PBEsol predicts that HfZr3Se8 [P-43m] (at 2 GPa) has a theoretical band gap Eg of 0.40 eV. PET-OMat-S (machine-learned potential) gives Ba4As3 [I-43d] a mean atomic volume of 36.4 A^3/atom. r2SCAN predicts that Ag1 La1 [Pm-3m, No. 221] has a mean atomic volume of 27.7 A^3/atom. Experiment gives it a volume of 26.58 Å³/atom (diffraction). rev-vdW-DF2 predicts that Mo3 S4 Te4 W1 [Pm, No. 6] (ε_biax = +3% in the (001) plane, all other strains zero) has a theoretical lowest direct band-gap energy E_dir of 0.925 eV.